Simulation summary

r²SCAN+rVV10 run on NdTaO4 in C2/c finished: volume = 13.1 Å³ per atom [lab value: volume = 13.06 Å³/atom (diffraction)]
HSEsol run on monoclinic zinc tungstate finished: volume = 10.7 Å³ per atom [lab value: volume = 11.03 Å³/atom (diffraction)]
r²SCANh run on Hg1 O2 Zn1 in R3̄m finished: volume = 13.4 Å³ per atom
r²SCAN+rVV10 run on Ga1 In3 P4 in I4̄2m finished: volume = 24.0 Å³ per atom
r²SCAN run on Hf48 Mg15 N16 Sn1 in Fmm2 finished: volume = 17.7 Å³ per atom
HSE06 run on Ga15 In1 La16 O48 in R3̄ finished: volume = 11.9 Å³ per atom
r²SCANh run on Cu2Mg28AlO28(AsO4) in Cmmm, no spin finished: volume = 9.4 Å³ per atom
r²SCAN+rVV10 run on As1 Ce1 S1 in Pnma finished: volume = 22.6 Å³ per atom
r²SCAN+rVV10 run on Sc3SbN2 in P63/mmc finished: volume = 14.8 Å³ per atom
r²SCAN run on HfNiGa in P-62m finished: volume = 15.2 Å³ per atom
r²SCAN+D4 run on S6 Sb2 Te1 in C2/m finished: volume = 23.9 Å³ per atom
r²SCAN run on Ba1 Ni3 Si2 in C2/m finished: volume = 17.4 Å³ per atom
r²SCAN run on Hf15 Hg1 Ir16 La8 in P4̄m2, NM calculation finished: volume = 22.4 Å³ per atom
r²SCAN run on YCd2Sn in P4/mmm finished: volume = 23.8 Å³ per atom
r²SCAN+rVV10 run on Bi2 K3 in C2/c finished: volume = 40.4 Å³ per atom
r²SCAN run on TbRhSn in P-62m finished: volume = 21.0 Å³ per atom